* monoclinic Hf2TiSe6 (hafnium titanium selenide) (C2/m): PBE+D3(BJ) lattice parameter along the a axis 13.59 Å, unit-cell edge length b 3.643 Å, c-axis length 8.708 Å, theoretical density 7.040 g cm⁻³, mean NN distance 2.606 Å, lattice parameter β (conventional cell) 105.9 °
* orthorhombic HfNb3N4 (hafnium niobium nitride) (Imm2): GGA-PBEsol lattice parameter along the a axis 2.990 Å, unit-cell edge length b 10.97 Å, c-axis length 5.186 Å
* trigonal WMoSe3Te (P3m1): rev-vdW-DF2 lattice parameter along the a axis 3.358 Å, c-axis length 13.33 Å
* triclinic MgMn4O6 (magnesium manganese oxide) (P-1): GGA-PBEsol lattice parameter along the a axis 4.962 Å, unit-cell edge length b 5.254 Å, c-axis length 5.679 Å
* hexagonal ZrTiN2 (zirconium titanium nitride) (P-6m2): GGA-PBEsol lattice parameter along the a axis 3.048 Å, c-axis length 5.255 Å, theoretical density 6.562 g cm⁻³, mean NN distance 2.176 Å, shortest interatomic distance 2.156 Å
* GeSi2O6 (C2): GGA-PBEsol lattice parameter along the a axis 8.666 Å, unit-cell edge length b 4.931 Å, c-axis length 5.511 Å, lattice parameter β (conventional cell) 90.65 °
* monoclinic GeSi5N8 (Pm), O_N center (site 7 of 8), on 1 of 16 sublattice sites: r²SCAN lattice parameter along the a axis 7.679 Å, unit-cell edge length b 2.948 Å, c-axis length 7.715 Å, average distance from the impurity site to the 3 nearest atoms 1.831 Å, per-atom volume change ΔV/V_0 1.165 %
* rhombohedral gallium monophosphide (R-3m): r²SCAN lattice parameter along the a axis 3.841 Å, c-axis length 19.11 Å
* monoclinic GeSiN2O (P21): GGA-PBEsol lattice parameter along the a axis 5.372 Å, unit-cell edge length b 4.987 Å, c-axis length 5.390 Å
* titanium(III) nitride: GGA-PBE lattice parameter along the a axis 4.249 Å, theoretical density 5.357 g cm⁻³, mean NN distance 2.125 Å, shortest interatomic distance 2.125 Å; vs measured: a = 4.22 Å, density 5.4 g/cm³ (face-centred cubic, 298 K)
* 3R-copper scandium oxide: GGA-PBEsol lattice parameter along the a axis 3.201 Å, c-axis length 16.96 Å; vs measured: a = 3.216, c = 17.089 Å (3-layer polytype, diffraction)
* zinc blende ZnS: GGA-PBEsol lattice parameter along the a axis 5.358 Å, theoretical density 4.208 g cm⁻³, mean NN distance 2.320 Å, S–neighbour distance averaged over the 4 closest atoms 2.320 Å; vs measured: a = 5.41 Å (cubic, 300 K), density 4.09 g/cm³ (β, 300 K)
* monoclinic Ta2Pt2SSe7 (Pm): PBE+D3(BJ) lattice parameter along the a axis 6.039 Å, unit-cell edge length b 3.549 Å, c-axis length 11.54 Å, theoretical density 8.974 g cm⁻³, mean NN distance 2.502 Å, lattice parameter β (conventional cell) 91.23 °
* trigonal HfPtSe4 (hafnium platinum selenide) (P-3m1): r²SCAN+D3(BJ) lattice parameter along the a axis 3.722 Å, c-axis length 11.70 Å
* 2H-carborundum, N_C center, 12.5% N doping: r²SCAN lattice parameter along the a axis 3.061 Å, c-axis length 5.042 Å, average distance from the impurity site to the 4 nearest atoms 1.919 Å, per-atom volume change ΔV/V_0 -0.956 %
* monoclinic Zr2TiSe6 (zirconium titanium selenide) (C2/m), La_Zr center, on 1 of 6 sublattice sites: r²SCAN+D3(BJ) lattice parameter along the a axis 13.72 Å, unit-cell edge length b 3.785 Å, c-axis length 8.896 Å, average distance from the impurity site to the 6 nearest atoms 2.910 Å, per-atom volume change ΔV/V_0 2.514 %